Cr₅N₆ (P6₃/mcm) | HSE06 hybrid DFT | calculated band gap: 0.3 eV
KSc8B12 (Pmma) | r2SCAN+rVV10 | density: 2.89 g/cm³ | energy above competing phases: 81 meV/atom | cohesive energy: 5.96 eV/atom | states at Fermi level: 0.41 per eV per atom
BGdMgO₄ (P2₁/c) | r2SCAN meta-GGA | largest atomic moment: 6.85 μB | magnetisation: 0.00 T | lead of parallel spins over the best other order: -2.1 meV per magnetic atom
Pa₃Si (Pm-3m) | r2SCAN meta-GGA (remark: with spin-orbit coupling) | energy above competing phases: 41 meV/atom
C₄Si₃Ti (R3m), (10-17) slab | r2SCAN meta-GGA (remark: may be polar) | surface energy: 3.0 J/m2
Cu₄Ni₇Zn (P6₃) | r2SCAN meta-GGA | formation energy: 0.0 eV/atom
B₁₀C₁₀Ir₅Li₁₄ (R-3m) | r2SCAN+D4 (remark: the magnetic order is undecided) | net magnetic moment: 0.0 μB/atom
CoGa₅NiZn (Pmn2₁), (101) slab, no spin | r2SCAN+rVV10 | surface energy: 1.3 J/m2
CdMg₂S₃ (C2/m) | a hybrid's calculation of manganese's light (HSE06 ΔSCF on r2SCAN+U's structure, scaled to measurement) | energy of Mn²⁺'s emission: 1.84 eV
Cd₃₀S₁₁Se₂₁Sn (Cm) | r2SCAN meta-GGA | bulk modulus: 49 GPa
C₃TaTi₂ (C2/m) | r2SCAN meta-GGA | net magnetic moment: 0.0 μB/atom
Bi₂Mg₉O₉ (Cmme) | r2SCAN meta-GGA | calculated band gap: 0.0 eV
AlFO (Pmn2₁), (010) slab | r2SCAN meta-GGA | ionization energy: 7.5 eV
Ag2Ga2Te3Se (C2), (11-1) surface | r2SCAN+rVV10 | surface energy: 0.4 J/m2
Ag₂MgSSe₃Si (Cm) | r2SCAN meta-GGA | formation energy: -0.6 eV/atom
β1-Cu3Al (Fm-3m) | r2SCAN meta-GGA | net magnetic moment: 0.0 μB/atom
AlCd₂LiTe₄ (I-42m) | r2SCAN+rVV10 | bulk modulus: 36 GPa
CuO₇Se₂ (C2/c), (010) slab | r2SCAN+U+rVV10 | surface energy: 0.3 J/m2
FeMgO₈V₂ (P-1) | r2SCAN+U | largest atomic moment: 3.35 μB | magnetisation: 0.00 T | lead of parallel spins over the best other order: -10 meV per magnetic atom
KAlTaO3F3 (I212121) | HSE06 hybrid DFT | calculated band gap: 6.1 eV
Sr4SiTeSe (Cc) | HSE06 hybrid DFT | calculated least direct gap: 1.52 eV
Er₂RhSi₃ (C222₁), (110) slab | r2SCAN+rVV10 | work function: 4.2 eV
GeO₃Sn (R-3) | r2SCAN meta-GGA | volume: 16 Å³/atom
stannite CdCu₂GeSe₄, hydrogen interstitial | a hydrogen-like model (on r2SCAN's band mass) (remark: a hydrogen-like estimate) | defect's donor level, below the conduction-band bottom: 0.01 eV | defect's deepest level, from the nearer band edge: 0.01 eV